Q: What does hybrid DFT (HSE06) give for MoCs2OF5 in No. 107 (-3.6% biaxial (001) strain at constant perpendicular cell length) (remark: without LO-TO splitting)?
A: The top optical phonon is 990 cm-1.

Q: What does hybrid DFT (HSE06) give for AgTeF6 in No. 225 ((111) plane strained biaxially by +0.8%) (remark: without LO-TO splitting)?
A: The top optical phonon is 495 cm-1.

Q: What does PET-OMat-S (machine-learned potential) give for Ga5CoLa in No. 123 (remark: without LO-TO splitting)?
A: The top optical phonon is 218 cm-1.

Task: estimate the DFT (PBEsol) result for Sn4CuCo in No. 123 (remark: without LO-TO splitting).
Answer: top optical phonon 187 cm-1

Task: estimate the DFT (r2SCAN) result for HfSiO4 in F-43m (remark: without LO-TO splitting).
Answer: top optical phonon 1095 cm-1
In experiments on HfSiO4 (I41/amd), the highest zone-centre phonon is 1022 cm⁻¹ (powder, Raman spectroscopy).

Q: What does DFT (PBEsol) give for TiNi2Si2 in I4/mmm (remark: without LO-TO splitting)?
A: The top optical phonon is 558 cm-1.

Q: What does DFT (r2SCAN) give for CaMoO4 in P2/c (remark: without LO-TO splitting)?
A: The top optical phonon is 881 cm-1.
When CaMoO4 (I41/a) is measured, the highest zone-centre phonon is 877 cm⁻¹ (Raman spectroscopy).

Q: What does PBEsol+SOC give for Ba2ZnPb in Fm-3m (remark: without LO-TO splitting)?
A: The top optical phonon is 87 cm-1.

Task: estimate the DFT (LDA) result for PdMoHf2 in No. 225 (remark: without LO-TO splitting).
Answer: top optical phonon 196 cm-1

Q: What does PET-OMat-S (machine-learned potential) give for wurtzite cadmium selenide (remark: without LO-TO splitting)?
A: The top optical phonon is 175 cm-1.

Task: estimate the rVV10 result for ZrGeS3Te in No. 156 (keeping the ZrSnS3Te lattice) (remark: without LO-TO splitting).
Answer: top optical phonon 305 cm-1

Task: estimate the DFT (LDA) result for wolframite-type zinc molybdate (remark: without LO-TO splitting).
Answer: top optical phonon 883 cm-1
Measurements on ZnMoO4 (P2/c) find a highest zone-centre phonon of 878 cm⁻¹ (powder, FT-Raman).